Calculated properties

## V2Te3 (P-31c)
PBEsol results
enthalpy of formation: -0.29 eV per atom

## Bi1 Li1 O3 (R-3)
PBE results
enthalpy of formation: -1.21 eV per atom

## Ga3Al2Sb3Bi2 (R3m)
LDA results
remark: doubtful: it includes the strain energy of another functional's geometry
enthalpy of formation: -0.08 eV per atom

## Ag5 Sr1 (P6/mmm)
PBEsol results
enthalpy of formation: -0.17 eV per atom

## SCl6 (Im-3m)
rSCAN results
remark: doubtful: it includes the strain energy of another functional's geometry
enthalpy of formation: 0.02 eV per atom

## F3 Mn1 Na1 (Pm-3m)
PBE results
remark: doubtful: it includes the strain energy of another functional's geometry
enthalpy of formation: -2.70 eV per atom

## Hf1 O4 Ti1 (R-3m)
PBEsol results
enthalpy of formation: -3.21 eV per atom
measured: Hf1 O4 Ti1 (orthorhombic alpha-PbO2 type, disordered, Pbcn): formation enthalpy = -2034 kJ/mol (powder, 298 K, oxide-melt solution calorimetry with tabulated oxide enthalpies)

## Ge2 Te5 Y2 (P3m1), P3m1-type order, 36% pairs of dissimilar atoms
r2SCAN+rVV10 results
remark: doubtful: it includes the strain energy of another functional's geometry
enthalpy of formation: -0.86 eV per atom

## S2 Se4 Sn3 (C2/m)
PBE+D3(BJ) results
enthalpy of formation: -0.42 eV per atom

## Ge1 N4 Si2 (Cc)
SCAN results
remark: doubtful: it includes the strain energy of another functional's geometry
enthalpy of formation: -0.86 eV per atom

## Ba1 Ca1 O6 Zr2 (P4/mmm)
PBEsol results
enthalpy of formation: -3.31 eV per atom

## Te2SiO6 (P21/c)
MACE-MPA-0 (machine-learned potential) results
enthalpy of formation: -1.74 eV per atom

## Ge3Ga2Te6 (R3m)
r2SCAN results
remark: doubtful: it includes the strain energy of another functional's geometry
enthalpy of formation: -0.13 eV per atom

## Ga1 In1 S2 (P63mc)
PET-MAD-S 1.6+D3(BJ) (machine-learned potential) results
enthalpy of formation: -0.77 eV per atom

## Ga4 S1 Se3 (P3m1)
rSCAN results
remark: doubtful: it includes the strain energy of another functional's geometry
enthalpy of formation: -0.71 eV per atom

## Ge1 Hf1 O8 Ti2 (P422)
PBE results
enthalpy of formation: -2.54 eV per atom

## B11 ZrAg (P4/nmm)
PBE results
enthalpy of formation: -0.13 eV per atom

## As1 Na3 Se3 (P213)
PBE results
enthalpy of formation: -0.81 eV per atom

## Co1 Ge3 Tm3 (Cmcm)
PBE results
enthalpy of formation: -0.70 eV per atom

## Y2TaNbO8 (C2)
PBEsol results
enthalpy of formation: -3.29 eV per atom

## Eu2 O1 Se1 (R-3m)
PBE results
enthalpy of formation: -2.30 eV per atom

## Cr4 Cu3 La1 O12 (Immm)
PBE+U results
enthalpy of formation: -2.04 eV per atom

## V3Co2NiSi3 (P3m1)
PET-OMat-S (machine-learned potential) results
enthalpy of formation: -0.29 eV per atom

## Mg3 S8 Zn5 (Pm)
LAK results
remark: doubtful: it includes the strain energy of another functional's geometry
enthalpy of formation: -1.33 eV per atom